DFT results

Calculations on MgGeO$_{3}$ ilmenite ((10$\bar{1}$0)-plane biaxial strain: +3%) with OFR2 yield a calculated bandgap of 3.58 eV. As measured, unstrained MgGeO3 (Pbca) has an optical gap of 5.68 eV (polycrystal, 295 K, diffuse reflectance).
Calculations on CuAgV2O6 (No. 146) with PBE0 (remark: doubtful: it relaxed to a cell whose proportions differ from the given one's by over 8%) yield an atomic volume of 11.8 Å³ per atom.
Calculations on BiSbSTeSe (Cm, No. 8) with r²SCAN+D3(BJ) yield a lowest ω$_{opt}$(Γ) (< 0 if imaginary) of 11.45 cm-1.
Calculations on LaPdGeP (P4/nmm, No. 129) with DFT (PBEsol) yield a calculated bandgap of 0.00 eV.